Simulation summary

vdW-DF3-opt2 run on zincblende SeZn [F-43m, no. 216] finished: long-wavelength transverse optical (TO) phonon frequency = 202 cm⁻¹; vs experimental value: zone-centre TO phonon = 210 cm⁻¹ (zincblende, 300 K)
DFT-LDA run on orthorhombic InO4V finished: lattice constant a = 5.688 Å, unit cell dimension b = 8.412 Å, lattice parameter c = 6.563 Å; vs experimental value: a = 5.758, b = 8.53, c = 6.587 Å (powder X-ray diffraction, on the paper's own axes)
vdW-DF3-opt2 run on A15 SnV3 [Pm-3n, no. 223] finished: V spin moment = 0.00 μ_B
mTASK run on half-Heusler DyNiSb, structure relaxed at the r²SCAN level (remark: 4f levels left out) finished: computed Eg (direct) = 1.49 eV
HSE06+D3 run on spinel Fe2O4Zn [Fd-3m, no. 227] (remark: the highest polar mode's) finished: long-wavelength transverse optical (TO) phonon frequency = 544 cm⁻¹
DFT-LDA run on CsLiO4S [Pnma, no. 62] finished: E_form = -2.2 eV per atom
rVV10 run on titanite-type CaSi2O5 [C2/c] finished: volume per atom = 10 Å^3/atom; vs experimental value: volume = 10.00 Å³/atom (diffraction)
rev-vdW-DF2 run on OTl2 [R-3m, no. 166] finished: lattice constant a = 3.566 Å, lattice parameter c = 38.419 Å; vs experimental value: a = 3.516, c = 37.84 Å (diffraction)
rVV10 run on haydeeite (Cl2Cu3H6MgO6) finished: longitudinal wave velocity vl = 5.03 km s⁻¹, vT = 2.80 km s⁻¹, θ_Debye = 413 K
r²SCANh run on chalcopyrite As2GeZn finished: computed energy gap = 1.1 eV; vs experimental value: band gap = 1.15 eV
rev-vdW-DF2 run on sillenite-type Bi12O20Ti finished: E_form = -1.5 eV per atom
PBE0 run on orthorhombic Sb2Se3 [Pnma], on the r2SCAN+rVV10 structure finished: computed energy gap = 1.9 eV; vs experimental value: band gap = 1.2 eV (orthorhombic, 0 K, approximate)